Simulation summary

| crystal | symmetry | system | measured | functional | calculated band-gap energy [eV] |
|---|---|---|---|---|---|
| KYS₂ | R3̄m | +2% biaxial strain in the (11-20) plane | KYS2 (R-3m): band gap = 4.01 eV (doped, band edge in photoluminescence excitation) | DD-r²SCANH | 4.12 |